{"compound": "LaY", "space_group": "P63/mmc, No. 194", "system": "(10-10) surface, 12.7 Å slab", "method": "PBEsol", "calculated electronic band gap [eV]": 0.00, "lab value": "bulk LaY (phase not stated): band gap 0 eV (a metal, no gap)"}
{"compound": "HfO2", "space_group": "Pca21", "method": "HSE06@PBE", "calculated electronic band gap [eV]": 6.30, "lab value": "HfO2 (phase not stated): band gap 5.8 eV (approximate)"}
{"compound": "HfTa4C5", "space_group": "C2/m", "system": "(100) surface, 18.2 Å film", "method": "r²SCAN", "calculated electronic band gap [eV]": 0.00}
{"compound": "wurtzite CdTe", "space_group": "P63mc", "system": "(10-10) surface, 8.1 Å film", "method": "PBE", "calculated electronic band gap [eV]": 1.36, "lab value": "CdTe (P63mc): band gap 1.47 eV (film, UV-Vis absorption)"}
{"compound": "Hg2SSe", "space_group": "P3m1, No. 156", "system": "(11-20) surface, 6.4 Å slab", "method": "HSE06", "calculated electronic band gap [eV]": 2.01}
{"compound": "Al5P2As3", "space_group": "R3m, No. 160", "method": "PBEsol", "calculated electronic band gap [eV]": 1.19}
{"compound": "Li4H3O3Cl", "space_group": "P21/m, No. 11", "method": "HSE06@PBE", "calculated electronic band gap [eV]": 6.41}
{"compound": "InGaAlAs3", "space_group": "P3m1, No. 156", "system": "(11-20) surface, 4.1 Å slab", "method": "PBEsol", "calculated electronic band gap [eV]": 1.64}
{"compound": "InGa3S6", "space_group": "R3, No. 146", "method": "HSE06@PBE", "calculated electronic band gap [eV]": 1.03}
{"compound": "ZrSi", "system": "(010) thin film, ~8 Å thick, outermost Si replaced by Al", "method": "PBE", "calculated electronic band gap [eV]": 0.00}
{"compound": "AuAsO3", "space_group": "C2/c, No. 15", "method": "PBE+D4", "calculated electronic band gap [eV]": 1.24}
{"compound": "B20 NiSi", "system": "(001) surface, 13.4 Å slab", "method": "r2SCAN+rVV10", "calculated electronic band gap [eV]": 0.00, "lab value": "bulk NiSi (Pnma): band gap 0 eV (metallic, no gap)"}
{"compound": "Cs2PtI6", "space_group": "Fm-3m, No. 225", "system": "(111) surface, 6.5 Å slab", "method": "HSE06@PBE", "calculated electronic band gap [eV]": 1.81, "lab value": "bulk Cs2PtI6 (Fm-3m): optical gap 1.3 eV (powder, UV-vis-NIR with integrating sphere)"}
{"compound": "Be2SiGeAs4", "space_group": "I-4, No. 82", "method": "HSE06@PBE", "calculated electronic band gap [eV]": 1.13}
{"compound": "BaGa2As2", "space_group": "P21/c, No. 14", "system": "(010) surface, 5.1 Å slab", "method": "PBE0@PBE", "calculated electronic band gap [eV]": 1.93}
{"compound": "Ga2SeS", "space_group": "P-6m2, No. 187", "method": "GW (G₀W₀@PBE)", "calculated electronic band gap [eV]": 1.97}